{"formula": "Ta₂NbIr", "sg": "#131", "xc": "r2SCAN meta-GGA", "average volume per atom [Å3/atom]": 17.0}
{"formula": "YCu", "sg": "#63", "xc": "r2SCAN meta-GGA", "average volume per atom [Å3/atom]": 21.5}
{"formula": "Sr₄Pd₅ZnP₆", "sg": "#71", "xc": "r2SCAN meta-GGA", "average volume per atom [Å3/atom]": 19.2}
{"formula": "CaScPt2Zn2", "sg": "P-3m1", "xc": "r2SCAN meta-GGA", "average volume per atom [Å3/atom]": 19.2}
{"formula": "Ca₃Cu₄Si₄", "sg": "#71", "xc": "r2SCAN meta-GGA", "average volume per atom [Å3/atom]": 17.2}
{"formula": "Sc5Fe2Au", "sg": "I4/mcm", "xc": "r2SCAN meta-GGA", "average volume per atom [Å3/atom]": 19.9}
{"formula": "SrLa₄Cr₅O₁₅", "sg": "#12", "xc": "r2SCAN+U", "average volume per atom [Å3/atom]": 11.6}
{"formula": "Cs2(SeH)I", "sg": "P21/m", "xc": "r2SCAN+rVV10", "average volume per atom [Å3/atom]": 35.5}
{"formula": "Pr2Sm3NpN6", "sg": "C2/m", "xc": "r2SCAN meta-GGA", "average volume per atom [Å3/atom]": 16.4}
{"formula": "V₂P₅", "sg": "#62", "xc": "r2SCAN meta-GGA", "average volume per atom [Å3/atom]": 13.9}
{"formula": "Bi2(O2)F6", "sg": "P21/c", "xc": "r2SCAN meta-GGA", "average volume per atom [Å3/atom]": 15.2}
{"formula": "Ag₃Mo₂O₈", "sg": "#64", "xc": "r2SCAN meta-GGA", "average volume per atom [Å3/atom]": 14.9}
{"formula": "MnGe3Cl8", "sg": "P1", "xc": "r2SCAN+U+rVV10", "average volume per atom [Å3/atom]": 25.8}
{"formula": "Sr2Ir2Ge2B", "sg": "C2/m", "xc": "r2SCAN meta-GGA", "average volume per atom [Å3/atom]": 21.0}
{"formula": "Y₆SeS₅", "sg": "#12", "xc": "r2SCAN meta-GGA", "average volume per atom [Å3/atom]": 21.6}
{"formula": "Cs₃PdAu₂Br₉", "sg": "#164", "xc": "r2SCAN+rVV10", "average volume per atom [Å3/atom]": 30.1}
{"formula": "Ba₂AuIn", "sg": "#11", "xc": "r2SCAN meta-GGA", "average volume per atom [Å3/atom]": 37.6}
{"formula": "Sr₂Pd₄In₃Sn", "sg": "#115", "xc": "r2SCAN meta-GGA", "average volume per atom [Å3/atom]": 23.5}
{"formula": "BaTeCl₆", "sg": "#12", "xc": "r2SCAN+rVV10", "average volume per atom [Å3/atom]": 28.2}
{"formula": "Sr₈Ca", "sg": "#139", "xc": "r2SCAN meta-GGA", "average volume per atom [Å3/atom]": 55.4}
{"formula": "Fe3Pd2Pt", "sg": "Cmmm", "xc": "r2SCAN meta-GGA", "average volume per atom [Å3/atom]": 13.8}
{"formula": "MoBe22", "sg": "Fd-3m", "xc": "r2SCAN meta-GGA", "average volume per atom [Å3/atom]": 8.4}
{"formula": "MoFe₅", "sg": "#216", "xc": "r2SCAN meta-GGA", "average volume per atom [Å3/atom]": 12.5}
{"formula": "Y₄Sc₃S₈", "sg": "#12", "xc": "r2SCAN meta-GGA", "average volume per atom [Å3/atom]": 20.8}
{"formula": "Mg₇Ag", "sg": "#225", "xc": "r2SCAN meta-GGA", "average volume per atom [Å3/atom]": 21.3}
{"formula": "MgPtAl", "sg": "Pnma", "xc": "r2SCAN meta-GGA", "average volume per atom [Å3/atom]": 16.8}
{"formula": "HfAgSi", "sg": "P-6m2", "xc": "r2SCAN meta-GGA", "average volume per atom [Å3/atom]": 17.0}
{"formula": "LaY₄", "sg": "#65", "xc": "r2SCAN meta-GGA", "average volume per atom [Å3/atom]": 34.3}
{"formula": "Rb₂ZnGe", "sg": "#63", "xc": "r2SCAN meta-GGA", "average volume per atom [Å3/atom]": 34.7}
{"formula": "Ba₂Ag₄Zn₃Sn", "sg": "#115", "xc": "r2SCAN meta-GGA", "average volume per atom [Å3/atom]": 24.1}
{"formula": "SrCu₂GeS₄", "sg": "#5", "xc": "r2SCAN meta-GGA", "average volume per atom [Å3/atom]": 21.2, "measured": "SrCu2GeS4 (P32): volume 20.81 Å³/atom (diffraction)"}
{"formula": "SrMgSn(PO₄)₂", "sg": "#2", "xc": "r2SCAN meta-GGA", "average volume per atom [Å3/atom]": 14.6}